ordered W0.5Mo0.5SeTe (space group #187), +1.5% equibiaxial strain in (0001), other strain components zero by PBE+D3(BJ) (remark: doubtful) -> hole eff. mass (directional harmonic avg.) 0.583 m_e
Lu2CoIn3 (space group #194), +1.2% strain applied along the [0001] axis by PBEsol -> volume per atom 20.7 Å³/atom
HfGeO4 (space group #31), lattice parameters set to HfTiO4 values by PBEsol -> m_e* 0.66 m_e
Mg2CuO3 (space group #71) by PBE -> volume per atom 10.6 Å³/atom
GeI2, freestanding sheet by HSE06@PBE -> calculated min. direct gap 3.225 eV
CuNiS2 (space group #187) by LDA (remark: doubtful: it includes the strain energy of another functional's geometry) -> ΔE_f -0.26 eV per atom
Sc2AlN3 (space group #71), +1.5% biaxial strain parallel to (001) by r2SCAN -> a 3.118 Å, lattice parameter b 4.512 Å, length of lattice vector c 9.154 Å, D_calc 4.099 g/cm³, average nearest-neighbor distance 2.143 Å, shortest center-to-vertex distance in the N coordination polyhedron 2.107 Å
cubic Mo4GaSe8 by PBEsol -> a 10.12 Å, D_calc 6.949 g/cm³, average nearest-neighbor distance 2.440 Å [lab value: a = 10.202 Å (300 K, diffraction)]
ordered Mg0.75Zn0.25O (space group #221), +2.4% [001]/[110] shear strain by PET-OMAD-S (machine-learned potential) -> energy relative to the unstrained structure 2.304 meV per atom, shear stress 3.237 GPa
KTlI2 (space group P-3m1) by PBE0 -> calculated VBM–CBM gap 4.45 eV
TiAsCl (space group #156), +1% biaxial strain parallel to (0001) by PBE+D3(BJ) -> strain component in the direction normal to (0001) -0.437 %
TiSiO4 (space group Cmmm), -0.8% biaxial strain in the (001) plane by PBE -> calculated VBM–CBM gap 1.06 eV